Compound, Symmetry, System, Functional, Volume [Å³ per atom], lab value
tetragonal Ga₃PAs₂, I-4m2, -, PBEsol, 22, -
rhombohedral In₄NPSb₂, R3m, ε_biax = +1.5% in the (0001) plane, r²SCAN, 28, -
tetragonal Ca₂SiO₄, I4/mmm, at 16 GPa, HSE06, 10, Ca2SiO4 (P21/c) at ambient pressure: volume 12.36 Å³/atom (diffraction)
tetragonal Ta₅Nb₂, I4/mmm, ε_biax = -4.5% in the (001) plane, PET-OMAD-S (machine-learned potential), 17, -
monoclinic NbMo₂Pt₂Ga₆, Cm, -, r²SCAN, 15, -
rhombohedral AcCd₂BiO₆, R3, ε_biax = -3.6% in the (0001) plane, MACE-MPA-0 (machine-learned potential), 15, -
MgGeSe2, P4/mmm, -, PET-MAD-S 1.6 (machine-learned potential), 22, -
orthorhombic CsRbCd₂SbAs, Imm2, -, HSE06, 34, -